First-principles data

Calculations on 2H-NbS2 (P63/mmc) (+1% uniaxial strain along [11-20]) with rMGGAC yield a density of states within about 0.2 eV of the Fermi level of 0.904 states/eV per atom. With SevenNet-l3i5 (machine-learned potential), we obtain for K2TeO2F4 (No. 87) an energy of formation of -2.1 eV per atom. With r2SCAN meta-GGA, we obtain for Ba2IrPtIn4 (No. 38) (remark: doubtful) a lattice constant c of 11.66 Å. Calculations on Ca3V2O7 (No. 139) with OFR2 yield a volume of 11 Å³ per atom. Calculations on Ti4Rh4AsP3 (No. 215) with GGA-PBEsol yield an onset of strong absorption (10 per μm) of 2.021 eV, a reflectance at 589 nm of 55.19 %, a refractive index at 589 nm of 6.643, an extinction coefficient at 589 nm of 0.944, a refractive index at 193 nm of 1.693 and an extinction coefficient at 193 nm of 2.360. Calculations on LaCoGe3 (No. 107) (under biaxial strain of -2% in the (001) plane) with r2SCAN meta-GGA yield a lattice constant a of 4.252 Å, a lattice constant c of 9.980 Å, a density of 7.653 g/cm³, a mean distance to the nearest neighbour of 2.465 Å, a shortest distance from Co to its first shell of neighbours of 2.295 Å and a longest distance from Co to its first shell of neighbours of 2.329 Å. When unstrained LaCoGe3 (I4mm) is measured, a = 4.35, c = 9.868 Å (diffraction). Calculations on CrPt7 (No. 139) (+3% axial strain along [001] at fixed cross-section) with GGA-PBEsol yield a density of states within about 0.2 eV of the Fermi level of 1.425 states/eV per atom, a spin polarisation near the Fermi level of 33.85 %, a largest spin moment on one atom of 2.515 μB and a uniaxial stress, positive in tension of 10.27 GPa. Calculations on Na5CuN2 (No. 139) (+1% axial strain along [001] at fixed cross-section) with revTPSS yield a density of states within about 0.2 eV of the Fermi level of 0.434 states/eV per atom. With GGA-PBEsol, we obtain for MgLa2Co2 (No. 65) a longest distance from Mg to its first shell of neighbours of 3.057 Å. With PET-MAD-S 1.6+D3(BJ) (machine-learned potential), we obtain for Zn2Ga2S2Se3 (No. 164) (remark: without LO-TO splitting) a top optical phonon of 417 cm⁻¹. Calculations on In3AlP2Sb2 (No. 115) with CAM-B3LYP yield a theoretical band gap of 3.3 eV. With MS-B86bl, we obtain for PbBi2S4 (No. 63) an onset of strong absorption (10 per μm) of 1.747 eV, a reflectance at 589 nm of 47.92 %, a refractive index at 589 nm of 5.183, a refractive index at 193 nm of 0.892 and an extinction coefficient at 193 nm of 1.720. With optB88-vdW, we obtain for W2Co2NiRh (No. 5) (under biaxial strain of -1.6% in the (001) plane) a density of states within about 0.2 eV of the Fermi level of 1.012 states/eV per atom. With SOGGA11, we obtain for BaGe2 (P6/mmm) an elastic constant C33 of 58.22 GPa, an elastic constant C44 of 26.07 GPa and a Poisson's ratio (Hill average) of 0.367. Calculations on TaHf7N4 (P3m1) (+1.6% biaxial strain in the (0001) plane, other dimensions held) with r2SCAN+rVV10+SOC yield a density of states within about 0.4 eV of the Fermi level of 0.519 states/eV per atom. Calculations on Sc4CdCu2Zn (No. 166) (under biaxial strain of +1.5% in the (0001) plane) with HSEsol+SOC yield a theoretical band gap of 0.0 eV. Calculations on Zn4SeSTe2 (I-4) with r2SCAN meta-GGA yield a volume of 25 Å³ per atom. Calculations on YAlC (No. 63) with DFT-LDA (remark: doubtful: it includes the strain energy of another functional's geometry) yield an energy of formation of -0.5 eV per atom. Calculations on USn2 (No. 65) with GGA-PBEsol yield an energy of formation of -0.1 eV per atom. With HSE06 hybrid DFT, we obtain for Sr2CuO2I (No. 166) (under biaxial strain of -2.4% in the (0001) plane) a theoretical band gap of 4.1 eV. With HISS, we obtain for PoCl2 (No. 123) (initially P4/mmm) a volume of 27 Å³ per atom. Experiment gives PoCl2 (Pmmm) a volume of 23.77 Å³/atom (diffraction). With HSE06 hybrid DFT, we obtain for Fe4Pt6CoNi (No. 123) (at a pressure of 6 GPa) a net moment of 1.5 μB per atom. Calculations on wurtzite ZnTe (P63mc) (-1.5% biaxial strain in the (11-20) plane) with r2SCAN meta-GGA yield a volume of 28 Å³ per atom. When unstrained ZnTe (P63mc) is measured, the volume is 27.59 Å³/atom (diffraction). Calculations on V2Cu (No. 69) with HSE06 hybrid DFT (remark: doubtful: it includes the strain energy of another functional's geometry) yield an energy of formation of 0.0 eV per atom. Calculations on ZrSnTe4 (No. 36) (uniaxially strained by +2.25% along [010]) with HSE06+D3 yield a theoretical smallest direct gap of 0.860 eV. Calculations on Ag2BrI (P4/mmm) (on the lattice of Na2BrI) with r2SCAN0 yield a theoretical smallest direct gap of 4.215 eV. Calculations on CuAlTe2 (Pmn21) with B1WC (remark: doubtful) yield a theoretical band gap of 1.1 eV. Experimentally, CuAlTe2 (I-42d) has a band gap of 2.06 eV. Calculations on HfZrMoTiO8 (No. 16) with r2SCAN+D3(BJ) yield a largest spin moment on one atom of 1.193 μB. With PET-MAD-S 1.6 (machine-learned potential), we obtain for SrPtSn2 (No. 63) a shear modulus (Hill average) of 16.46 GPa, a Young's modulus (Hill average) of 45.35 GPa, a Poisson's ratio (Hill average) of 0.378, a longitudinal speed of sound in a polycrystal of 3.200 km/s, a transverse speed of sound in a polycrystal of 1.418 km/s and an elastic Debye temperature of 160.0 K. With HSE06 hybrid DFT, we obtain for Nb2Mn (I4/mmm) a volume of 16 Å³ per atom. Calculations on TiCo2NiSi5 (No. 156) (uniaxially strained by +1.6% along [11-20]) with M11-L yield a density of states within about 0.2 eV of the Fermi level of 0.380 states/eV per atom. Calculations on beta-Al2TiO5 (No. 63) (under biaxial strain of -2.4% in the (001) plane) with GGA-PBEsol yield a volume of 10 Å³ per atom.